How well do first-principles methods describe Y3Ag2Al7 (R-3m)?

Lattice constant c. In the lab it is 26.256 Å (polycrystal, powder XRD). Calculations give 26.23 Å with DFT-r2SCAN.

Lattice constant a. Experiment gives 5.543 Å (polycrystal, powder XRD). Calculations give 5.533 Å with DFT-r2SCAN.